Compound; Space group; System; Method; Remark; Highest Γ-point phonon frequency [1/cm]; experiment
Al3PAs2; I-4m2, #119; (110)-plane biaxial strain: -0.8%; PET-OMat-S+D3(BJ) (machine-learned potential); without LO-TO splitting; 435; -
stannite Cu2CdGeS4; -; -; PET-MAD-S 1.6 (machine-learned potential); without LO-TO splitting; 355; Cu2CdGeS4 (Pmn21): highest zone-centre phonon 388 cm⁻¹ (powder, 295 K, micro-Raman)
Ni4N; Pm-3m; +2.4% biaxial strain in the (001) plane, other dimensions held; HSE06 hybrid DFT; without LO-TO splitting; 637; -
MnFe2Ni; I4/mmm, #139; (001)-plane biaxial strain: -1%; MEAM (force field); without LO-TO splitting; 261; -
NBrCl; P-1, #2; -; rVV10; without LO-TO splitting; 2302; -
Zr2TiAu; P4/mmm; -1.6% biaxial strain in the (100) plane; EAM (force field); without LO-TO splitting; 237; -
TaVIr2O8; Immm, #71; -; PET-OMat-S (machine-learned potential); without LO-TO splitting; 796; -
SiH3I; Pmn21, #31; using the SiH3Br cell parameters; r2SCAN+D3(BJ); without LO-TO splitting; 2274; -
HgZnSeTe; R3m; -; PET-OMat-S (machine-learned potential); without LO-TO splitting; 162; -
RbScS2; P63/mmc, #194; -; PET-OMat-S (machine-learned potential); without LO-TO splitting; 354; -
Zn2SSe; P-4m2, #115; (001) plane strained biaxially by +2.4%, remaining dimensions unchanged; r2SCAN meta-GGA; without LO-TO splitting; 299; -
CaNi2Si2N; I4/mmm, #139; -; MACE-MPA-0 (machine-learned potential); without LO-TO splitting; 738; -
SnAg4In3; P-6m2, #187; -; GGA-PBEsol; without LO-TO splitting; 158; -
GeSn3Te3Se; Amm2, #38; -; r2SCAN meta-GGA; without LO-TO splitting; 165; -
TiCoCuAl; Pmm2, #25; -; EAM (force field); "doubtful: it relaxed to a cell whose proportions differ from the given one's by over 8%; without LO-TO splitting"; 305; -
B2 RhIn; -; (001)-plane biaxial strain: -2%; GGA-PBEsol; without LO-TO splitting; 185; -